First-principles data

Q: What does PBE+D3(BJ) give for AlB3N4 [Pmm2]?
A: The calculated band gap is 2.29 eV.

Task: estimate the GW (G0W0@PBE) result for HfTiS4 [P-3m1] (+2% biaxial strain in the (0001) plane).
Answer: calculated band gap 1.30 eV

Q: What does GGA-PBE give for In2AlN3 [Cmc21] (biaxially strained by +1% in the (001) plane)?
A: The lattice constant a is 3.435 Å, the lattice constant b is 18.09 Å, the lattice constant c is 5.474 Å, the density is 5.832 g/cm³, the mean distance to the nearest neighbour is 2.048 Å and the shortest distance from Al to its first shell of neighbours is 1.912 Å.

Q: What does r²SCAN give for Lu2GaAlO6 [R3]?
A: The mean electron mass is 0.40 m_e.

Q: What does LDA give for PtZnAl4 [I422] (-1.6% uniaxial strain along [001])?
A: The lattice constant a is 6.152 Å, the lattice constant c is 4.887 Å, the density is 6.614 g/cm³, the mean distance to the nearest neighbour is 2.571 Å, the shortest distance from Zn to its first shell of neighbours is 2.444 Å and the longest distance from Zn to its first shell of neighbours is 2.635 Å.

Task: estimate the GGA-PBE result for rock-salt SnAs.
Answer: density of states within about 0.2 eV of the Fermi level 0.337 states/eV per atom, mean Fermi velocity 14.24 10⁵ m/s, Drude plasma energy (mean over directions) 8.578 eV and resistivity times mean free path, ρλ (mean over directions) 9.620 10⁻¹⁶ Ω m²

Q: What does rigid-ion Morse (force field) give for cubic BaTiO3 [Pm-3m] (uniaxially strained by -1% along [001])?
A: The energy relative to the unstrained cell is 0.546 meV/atom and the uniaxial stress, positive in tension is -1.375 GPa.

In experiments on BN (P63/mmc) at ambient pressure, the volume is 9.04 Å³/atom (diffraction).
Task: estimate the r²SCAN+rVV10 result for h-BN [P63/mmc] (under an applied pressure of 1 GPa).
Answer: volume 8.6 Å³/atom

Q: What does GGA-PBEsol give for InAlSb2 [P-4m2] (uniaxially strained by +2.4% along [001])?
A: The calculated smallest direct gap is 0.441 eV.

Task: estimate the PET-OMat-S (machine-learned potential) result for PtNi3GeSi3 [Pm] (biaxially strained by +2% in the (010) plane).
Answer: volume 13.5 Å³/atom

Task: estimate the GGA-PBEsol result for Ni3AgAl4 [Cmmm] (lattice parameters set to Ni3AgZn4 values).
Answer: mean distance to the nearest neighbour 2.508 Å and mean distance from the Al site to its 12 nearest neighbours 2.606 Å

Task: estimate the GGA-PBEsol result for a two-dimensional structure of Mo4Se7S.
Answer: hole mass (harmonic mean over directions) 0.636 m_e